Simulation summary

Hf2FeSi (Amm2); r2SCAN+rVV10; theoretical bandgap energy 0.00 eV
CsCl-type BaS; HLE17; conduction-band effective mass 0.48 m_0
VMo3 (Fm-3m), at 5 GPa; HISS; theoretical bandgap energy 0.00 eV
YGaSnSi (P4/mmm), on the lattice of YGaSiGe; HISS+SOC; theoretical bandgap energy 0.00 eV
Cs2NaCrF6 (Fm-3m); r2SCAN meta-GGA; theoretical bandgap energy 3.50 eV
Ni2CuIn2 (P3m1); PET-OMat-S (machine-learned potential); heat of formation -0.05 eV atom⁻¹
NiAgB2F8 (P-3m1); r2SCAN meta-GGA; spin polarisation in the vicinity of the Fermi level -77.02 %; largest local magnetic moment (spin contribution) 1.231 Bohr magnetons
antiperovskite Sc3InN (Pm-3m), +1% uniaxial strain along [001]; r2SCAN meta-GGA; theoretical density 4.895 g/cm3; ⟨dNN⟩ 2.417 angstrom; smallest first-neighbour distance of scandium 2.227 angstrom; distance from Sc to its farthest first-shell neighbor 2.254 angstrom; mean lateral strain ε_lat -0.195 %
Fe2Co3 (R-3m); DFT (PBEsol); heat of formation 0.01 eV atom⁻¹
CaZrSeO6 (P312), on the lattice of CaZrTeO6; HSE06 hybrid DFT; theoretical bandgap energy 3.56 eV
FeBiO (R-3m); GAM; theoretical bandgap energy 0.00 eV
P2O5 (C2/c); MACE-MPA-0 (machine-learned potential) (remark: doubtful: it relaxed to a cell whose proportions differ from the given one's by over 8%); V/N 11.1 A^3/atom; vs experiment: P2O5 (Pnma): volume 11.69 Å³/atom (diffraction)
weberite-type Gd3NbO7 (C2221); r2SCANh; largest local magnetic moment (spin contribution) 6.778 Bohr magnetons
Fe4Mn8In3Ga (Pm-3m); r2SCAN meta-GGA; V/N 14.7 A^3/atom
Na2SrSe2 (P-3m1), -1% biaxial strain in the (11-20) plane; mTASK (remark: doubtful); conduction-band effective mass 0.67 m_0
C6F8O4 (P-1), +3% uniaxial strain along [100]; HSE06+D3; distance from O to its farthest first-shell neighbor 1.382 angstrom
Co2AgCuAl6 (P3m1), at 12 GPa; r2SCAN meta-GGA; near-Fermi-level density of states (DOS, window half-width ≈ 0.2 eV) 0.322 states/eV per atom
Sn4S6SeTe (R3m); r2SCAN meta-GGA; V/N 25.4 A^3/atom
Pd3Al2Sn3 (R-3m), on the lattice of Pd3In2Sn3; SOGGA11; near-Fermi-level density of states (DOS, window half-width ≈ 0.2 eV) 0.416 states/eV per atom
CrSn2O6 (P42/mnm); WC; magnetic moment per atom 0.22 Bohr magnetons per atom
Ir4ZnGa3 (P4/mmm); DFT-LDA; theoretical bandgap energy 0.00 eV
InAlAs2 (P3m1), -2% biaxial strain in the (11-20) plane; r2SCAN meta-GGA; energy difference ΔE with respect to the unstrained lattice 8.464 meV per atom; ⟨σ∥⟩ (tension positive) -2.666 GPa
CaMgAl4 (F-43m); DFT-LDA; near-Fermi-level density of states (DOS, window half-width ≈ 0.2 eV) 0.440 states/eV per atom
Sc2Y2GaN5 (R-3m); HSE06 hybrid DFT; heat of formation -1.49 eV atom⁻¹
Ba2Si3O8 (P21), +1.5% biaxial strain in the (001) plane; DFT (PBEsol); energy difference ΔE with respect to the unstrained lattice 2.105 meV per atom; ⟨σ∥⟩ (tension positive) 1.450 GPa
FeTeCl7 (P1), at 8 GPa; rev-vdW-DF2 (remark: doubtful); hole eff. mass (directional harmonic avg.) 1.811 m_0
PdAlSn (R3m); RPA@r2SCAN; heat of formation -0.30 eV atom⁻¹
BaHgZn2 (R3m); DFT (PBEsol); Debye temperature from elastic constants 162.8 K
VF3 (Pm-3m), spins up-down-up-down; DFT-LDA; magnetic moment per atom 0.00 Bohr magnetons per atom
CaNiO2 (P4/mmm), at 12 GPa; rigid-ion Morse (force field) (remark: doubtful: it relaxed to a cell whose proportions differ from the given one's by over 8%); V/N 11.1 A^3/atom
Sb3Ga4P6As (R3m); DFT (PBEsol); V/N 24.4 A^3/atom
MnNiP (P4/nmm); r2SCAN+rVV10 (remark: doubtful); V/N 12.0 A^3/atom